With TPSS, we obtain for ScY2AlN4 in P4mm (remark: doubtful: the gap is so narrow that the bands may be inverted) a hole conductivity effective mass (directional harmonic mean) of 0.399 m0.

With Stillinger-Weber (force field), we obtain for trigonal ordered Hg₀.₅Cd₀.₅Se in P3m1, No. 156 (under 2 GPa) a V/N of 26.9 Å³/atom.

With vdW-DF2, we obtain for Sr2CoWS6 in Fm-3m a maximum site-projected spin moment of 1.359 Bohr magnetons.

With r2SCAN, we obtain for trigonal NbMoN₂ in P3̄m1, No. 164 (-2% (0001) biaxial strain) a density of states N(E) averaged over approximately EF ± 0.2 eV of 0.380 states/eV per atom, a mean carrier speed at the Fermi energy of 6.264 10⁵ m/s, an E_strained − E_unstrained of 18.87 meV atom⁻¹ and a direction-averaged in-plane stress σip (positive for tension) of -14.85 GPa.

Calculations on LiNbO3-type LiTaO₃ with GW (G₀W₀@PBE) yield a theoretical E_gap of 5.21 eV. Measurements on it find a band gap of 4.53 eV (powder, diffuse reflectance).

Calculations on tetragonal Ta₂N in I4₁/amd, No. 141 with PW91 yield a density of states N(E) averaged over approximately EF ± 0.2 eV of 0.391 states/eV per atom.

Calculations on trigonal ordered In₀.₅Ga₀.₅P in P3m1, No. 156 with LDA yield a lowest optical-branch frequency at the BZ center (negative for an imaginary mode) of 59.64 cm⁻¹.

With GFN1-xTB (tight binding), we obtain for hexagonal-diamond Ge an incompressibility of 70 GPa. Experiment gives Ge (diamond cubic, Fd-3m) a bulk modulus of 77 GPa.

With PET-OMat-S (machine-learned potential), we obtain for monoclinic ordered Ti₀.₅Hf₀.₅GeSi in C2, No. 5 a lowest optical-branch frequency at the BZ center (negative for an imaginary mode) of 114.8 cm⁻¹.

With PBEsol, we obtain for pyrite-type GeO₂ (under 12 GPa) a cell parameter a of 4.645 Å, a calculated density of 6.934 g cm⁻³, an average distance from each atom to its closest neighbor of 1.898 Å, a d_min(Ge–first shell) of 1.898 Å, a d_max from Ge to its first coordination shell of 1.898 Å and a ΔV/V0 of -4.131 %. Experimentally, GeO2 (tetragonal, P42/mnm) at ambient pressure has a density of 6.239 g/cm³ (298 K).

Calculations on L12 Pt₃Ga (uniaxially strained by +1.5% along [001]) with PBE yield a V/N of 15.4 Å³/atom. Experiment gives unstrained Pt3Ga (P4/mbm) a volume of 14.76 Å³/atom (diffraction).

With PET-OMat-S (machine-learned potential), we obtain for trigonal ordered NiSe₀.₅Te₀.₅ in P3̄m1, No. 164 (remark: without LO-TO splitting) a highest optical phonon frequency at Γ of 224 cm⁻¹.

Calculations on cubic K₄SnS₄ in P4̄3m, No. 215 with revPBE yield a V/N of 33.7 Å³/atom.

Calculations on TeMoO6 in P4/mmm with PBEsol yield a ΔHf of -1.37 eV/atom.

Calculations on MgCo22C6 in Fm-3m with PBE yield a ΔHf of 0.13 eV/atom.

With LDA, we obtain for hexagonal ordered Mg₀.₅Zn₀.₅ in P6̄m2, No. 187 (+1.5% (0001) biaxial strain) a lowest optical-branch frequency at the BZ center (negative for an imaginary mode) of 143.8 cm⁻¹.

With PBE, we obtain for rhombohedral KAgBrI in R3m, No. 160 (under 1.5 GPa) a cell parameter a of 4.501 Å, a c lattice constant of 21.61 Å, a calculated density of 4.649 g cm⁻³ and an average distance from each atom to its closest neighbor of 3.050 Å.

Calculations on hexagonal ordered FeSn₀.₅Si₀.₅ in P6̄m2, No. 187 (under 6 GPa) with PBEsol yield a theoretical E_gap of 0.00 eV.

Calculations on triclinic La₃Y₃TaNbS₁₄ in P1, No. 1 with PBE (remark: doubtful: it includes the strain energy of another functional's geometry) yield a ΔHf of -1.75 eV/atom.

Calculations on GeSi5 in C2/m (-4.5% uniaxial strain along [010]) with Tersoff (force field) yield an E_strained − E_unstrained of 18.07 meV atom⁻¹ and a tension-positive uniaxial stress of -6.015 GPa.

With PBE, we obtain for cubic BaSi₂ an incompressibility of 53 GPa. Experimentally, BaSi2 (Pnma) has a bulk modulus of 27.94 GPa (powder, high-pressure X-ray diffraction).

With PBE+D3(BJ), we obtain for monoclinic Zr₃S₂Se₄ in C2/m, No. 12 (remark: doubtful: the gap is so narrow that the bands may be inverted) a hole conductivity effective mass (directional harmonic mean) of 0.407 m0.

With MACE-MPA-0 (machine-learned potential), we obtain for CdPbP2 in P-4m2 (at 2 GPa) (remark: without LO-TO splitting) a highest optical phonon frequency at Γ of 285 cm⁻¹.

Calculations on Gd2Fe14Al3 in R-3m with PBE+U yield a V/N of 13.9 Å³/atom.

Calculations on hexagonal TaRuN₂ in P6̄m2, No. 187 with PET-OMat-S (machine-learned potential) yield a V/N of 10.7 Å³/atom.

With PBE, we obtain for hexagonal PdCo in P6̄m2, No. 187 a calculated density of 10.26 g cm⁻³, an average distance from each atom to its closest neighbor of 2.636 Å, a cell parameter a of 2.696 Å, a c lattice constant of 4.254 Å and a ⟨dNN⟩ (Pd site, 12-fold coordination) of 2.666 Å.

Calculations on trigonal Mg₂ZnO₃ in P3̄m1, No. 164 with r2SCAN yield a V/N of 9.4 Å³/atom.

Calculations on cubic TiIn in Pm3̄m, No. 221 with PBEsol yield a calculated density of 7.273 g cm⁻³, an average distance from each atom to its closest neighbor of 2.889 Å, a cell parameter a of 3.336 Å and a ⟨dNN⟩ (Ti site, 8-fold coordination) of 2.889 Å.

Calculations on orthorhombic ordered AlP₀.₂₅As₀.₇₅ in Pmm2, No. 25 (-0.8% (001) biaxial strain) with PBE (remark: doubtful) yield a hole conductivity effective mass (directional harmonic mean) of 0.270 m0.

With PBE+D3(BJ), we obtain for tetragonal SnMgO₂ in P4mm, No. 99 an electron effective mass m* of 0.50 m0.

Calculations on orthorhombic ScB₃N₄ in Pmm2, No. 25 with rev-vdW-DF2 yield a V/N of 10.6 Å³/atom.

Calculations on tetragonal ordered PbZr₀.₅Ti₀.₅O₃ in I4/m, No. 87 with r2SCAN yield a hole conductivity effective mass (directional harmonic mean) of 0.667 m0.